DFT results

Ga4SeS5 [P1]; DFT-HSE06; theoretical bandgap: 2.7 eV
ordered Ge₀.₅Si₀.₅C [I4̄2d]; DFT-HSE06; theoretical bandgap: 2.4 eV
delafossite CoPtO₂; DFT-r2SCAN; theoretical bandgap: 0.0 eV [experimental value: band gap = 0 eV (delafossite 3R, metallic, no gap)]
lithium manganese nickel silicide LiMnNiSi [P3̄m1]; DFT-r2SCAN; theoretical bandgap: 0.0 eV
FeTeSe [Pmn21]; DFT-HSE06; theoretical bandgap: 1.3 eV
elpasolite Cs₂NaBiF₆; HSEsol; theoretical bandgap: 6.3 eV
rubidium manganese chromium oxide RbMn₃CrO₈ [Cm]; DFT-HSE06; theoretical bandgap: 1.9 eV
CuAl2Cl7 [C2]; DFT-HSE06; theoretical bandgap: 4.7 eV
Cu(NO₃)₂ [C2/c]; DFT-r2SCAN; theoretical bandgap: 1.6 eV
potassium niobium sulfide KNbS₃ [Cmcm]; DFT-HSE06; theoretical bandgap: 1.0 eV
ReSeS [P1̄]; DFT-HSE06; theoretical bandgap: 1.8 eV [experimental value: ReSeS (alloy, P-1): optical gap = 1.39 eV (exciton peak in optical absorption)]
lithium aluminum phosphide Li₃AlP₂ [I4̄2d]; DD-RSH-CAM; theoretical bandgap: 2.4 eV [experimental value: Li3AlP2 (orthorhombic, Cmce): band gap = 2.75 eV (approximate value)]
barium strontium tungsten oxide BaSr₂WO₆ [I4̄]; DFT-HSE06; theoretical bandgap: 4.5 eV
Li-Ca-Bi compound LiCaBi [Pnma]; DFT-HSE06; theoretical bandgap: 1.0 eV
zinc carbide Zn₂C [Fm3̄m]; DFT-r2SCAN; theoretical bandgap: 0.1 eV
KLi6AsSe2 [P4/nmm]; DFT-HSE06; theoretical bandgap: 2.4 eV
Lu₄As₂Te₃ [Immm]; DFT-r2SCAN; theoretical bandgap: 0.1 eV
cesium nickel aluminum oxide Cs₄NiAl₃O₈ [P4̄]; DFT-r2SCAN; theoretical bandgap: 1.7 eV
CsCd₄S₄Br [P3m1]; DFT-HSE06; theoretical bandgap: 2.4 eV
potassium lutetium tantalum oxide KLuTa₂O₇ [I4̄m2]; DFT-HSE06; theoretical bandgap: 3.8 eV
copper manganese chloride CuMnCl₄ [I4̄]; DFT-r2SCAN; theoretical bandgap: 0.6 eV
stannite-type Cu₂MnSnS₄; DFT-HSE06; theoretical bandgap: 1.3 eV [experimental value: band gap = 1.59 eV (stannite, direct)]
2H-NbS₂ [P6₃/mmc]; optB86b-vdW; theoretical bandgap: 0.0 eV [experimental value: band gap = 0 eV (2H, a metal, no gap)]
Cs-Rb-In-Ga compound CsRbInGa₂ [I4/mmm]; DFT-HSE06; theoretical bandgap: 0.4 eV
TlYBr4 [P2/c]; r2SCAN+rVV10; theoretical bandgap: 3.8 eV
Mn2Co6H [Fm-3m]; DFT-r2SCAN; theoretical bandgap: 0.0 eV
ZnCN₂ [R3̄m]; DFT-HSE06; theoretical bandgap: 3.4 eV [experimental value: ZnCN2 (I-42d): band gap = 4.32 eV (indirect gap)]
Sr2MgH6 [P-3m1]; DFT-HSE06; theoretical bandgap: 3.7 eV
KFe(SO₄)₂ [C2/m]; DFT-r2SCAN; theoretical bandgap: 1.9 eV
lithium lutetium oxide LiLuO₂ [I4₁/amd]; DFT-HSE06; theoretical bandgap: 5.9 eV
sodium copper beryllium arsenide NaCuBe₂As₂ [P3̄m1]; HSEsol; theoretical bandgap: 1.2 eV
Li3RhO3 [Cm]; DFT-HSE06; theoretical bandgap: 3.3 eV